Calculated properties

Compound & Space group & System & Method & Theoretical energy band gap [eV] & measured \\
\hline
Li$_2$Au$_2$TiS$_4$ & I$\bar{4}$2m & - & DD-r2SCANH & 2.1 & - \\
HfCuGeSi & P4/nmm & - & HSE & 0.0 & - \\
HfFe4Au & F-43m & - & DFT-LDA & 0.0 & - \\
PtPdAgAl & P4mm & - & M06-SX & 0.0 & - \\
AuSnAs & C2 & - & GGA-PBEsol & 0.0 & - \\
LuBrI$_2$ & P2$_1$/m & under biaxial strain of +1.5% in the (010) plane, other dimensions fixed & DFT-LDA & 2.3 & - \\
AuAgBr6 & R-3 & - & HISS & 1.4 & - \\
Ba$_3$Ca & P4/mmm & constrained to the Ba$_3$Sr lattice & HSE & 0.0 & - \\
Sc2Co & I4/mcm & on the lattice of Nb2Co & HSE & 0.0 & - \\
Cu$_2$Ga$_2$STe$_3$ & C2 & - & HSE & 1.4 & - \\
CaTiPt2Sn & I-4m2 & on the lattice of CaTiPt2Al & HSE & 0.0 & - \\
Hg3Zn3S4Te2 & Cm & - & r2SCANh & 0.9 & - \\
Ba$_2$SeH$_2$ & P$\bar{3}$m1 & - & BEEF-vdW & 2.2 & - \\
GeSi$_2$ & Imma & uniaxial [010] strain of +1%, laterally clamped & HSE & 1.0 & - \\
Cd3Zn2Al & Cmmm & - & DFT-LDA & 0.0 & - \\
La$_2$PtPdP$_2$ & P$\bar{6}$m2 & - & r²SCAN & 0.0 & - \\
A15 Nb$_3$Sn & Pm$\bar{3}$n & - & HSE & 0.0 & band gap = 0 eV (A15, a metal, no gap) \\
CaLu$_2$Au$_3$ & P4/mmm & - & HSE & 0.0 & - \\
SeOF$_2$ & P2$_1$/m & - & HSE06+D3 & 5.8 & - \\
Mg3BN3 & P4/mmm & +2.4% uniaxial strain along [110], other dimensions held & HSE & 1.2 & - \\
Zr2Se & P-3m1 & - & SCAN & 0.0 & - \\
ZrSiO$_4$ & I4$_1$/amd & - & GLLB-SC & 8.1 & band gap = 7.1 eV (estimate from synchrotron-excited luminescence spectra) \\
Sc$_2$S & P$\bar{3}$m1 & +3.6% [1$\bar{1}$00] uniaxial strain & SCAN & 0.0 & - \\
NiPd2In3 & P-3m1 & on the lattice of Pd2PtIn3 & HSE12s & 0.0 & - \\
Sc$_4$PAs$_3$ & Cmmm & -1.5% [010] uniaxial strain & r²SCAN & 0.0 & - \\
Y$_3$AlO & Pm$\bar{3}$m & - & HSE & 0.0 & - \\
In$_3$AlAs$_3$Sb & Pmm2 & at 1 GPa & HSE & 0.6 & - \\
Ga$_3$AlN$_4$ & R3m & -0.8% [11$\bar{2}$0] uniaxial strain & HSE & 3.4 & Ga3AlN4 (alloy, P63mc): band gap = 3.95 eV (film, 106 nm, 300 K, spectroscopic ellipsometry) \\
θ-Al2O3 & C2/m & at 3 GPa & DD-r2SCANH & 8.6 & Al2O3 (θ, C2/m) at ambient pressure: band gap = 7.4 eV \\
Ca$_5$Ga & P4/mmm & - & r²SCAN & 0.0 & - \\
In2SSe2 & Cc & - & HSE & 1.9 & - \\
Ni3B & R-3c & - & PBEsol+DMFT & 0.0 & Ni3B (Pnma): band gap = 0 eV (a metal, no gap) \\